Pb3S3Te4Zn4 (space group R3m, rhombohedral) by PET-OMat-S (machine-learned potential) → volume 31.3 Å³ per atom
BaPRb (space group F-43m, cubic) by BLYP → volume 42.2 Å³ per atom
Sb2Sc3Te (space group C2/m, monoclinic), Immm order by LAK → density of states within about 0.4 eV of the Fermi level 0.429 states/eV per atom
CoNi2Zn (space group P4/mmm, tetragonal) by MS-B86bl → net magnetic moment 0.66 μB per atom
alpha-Hf by WC+SOC → density of states within about 0.2 eV of the Fermi level 0.866 states/eV per atom
RbCuCoTe2 (space group I-4m2) by DFT (LDA) → theoretical band gap 0.00 eV
SiO2 (space group P6222), -1.6% uniaxial strain along [0001] by DFT-PBEsol → volume 13.7 Å³ per atom [experiment: unstrained SiO2 (P6222): volume 13.23 Å³/atom (diffraction)]
Mo5Nb2 (space group C2/m, monoclinic), -1.5% biaxial strain in the (001) plane by DFT-r2SCAN → longest distance from Mo to its first shell of neighbours 2.792 Å, strain normal to the (001) plane 1.249 %